With LDA, we obtain for CCrNb (P2/m) a theoretical density of 7.612 g/cm^3, a mean nearest-neighbor separation of 2.000 Å, a unit cell dimension a of 4.588 Å, a unit-cell edge length b of 2.959 Å, a lattice parameter c of 5.061 Å and an angle between the a and c axes of the conventional cell of 94.89 degrees.
With PBEsol, we obtain for InN2Sc (P3m1) (keeping the InGaN2 lattice) a bulk elastic modulus of 214 GPa.
Calculations on AlMoTiW (F-43m) with r²SCAN (remark: doubtful: it includes the strain energy of another functional's geometry) yield a formation enthalpy of -0.16 eV atom⁻¹.
Calculations on AlGaS3 (R-3) with MACE-MPA-0 (machine-learned potential) yield a softest optical mode frequency at q = 0 (negative if unstable) of 68.72 cm-1.
Calculations on CaSeTeZn (P3m1) with PBEsol yield a calculated band gap of 1.43 eV.
With rigid-ion Morse (force field), we obtain for rutile SnO2 (P42/mnm) an elastic modulus C44 of 125.4 GPa, a Poisson's ratio from the Hill-averaged bulk and shear moduli of 0.269, a polycrystalline longitudinal elastic wave velocity vl of 7.277 km s⁻¹, a transverse sound velocity vt of the polycrystalline aggregate of 4.091 km s⁻¹ and a θD from elastic constants of 592.5 K. In the lab, SnO2 (P42/mnm) shows a C44 of 103.1 GPa (cassiterite (rutile structure), 298 K), a Poisson's ratio of 0.29 (single crystal, Voigt-Reuss-Hill average of ultrasonic elastic constants), a longitudinal speed of sound of 7.062 km/s (rutile, 298 K, Hill average from single-crystal constants, ultrasonic pulse), a transverse speed of sound of 3.75 km/s (polycrystal, ultrasonic) and a Debye temperature of 563 K (rutile).
Calculations on Se4TaW (P-3m1) with PET-OMat-S (machine-learned potential) (remark: doubtful: it includes the strain energy of another functional's geometry) yield a formation enthalpy of -0.65 eV atom⁻¹.
Calculations on Co5Ge2Pd3Si2 (Pmm2) with PBE yield an atomic volume of 12.6 A^3/atom.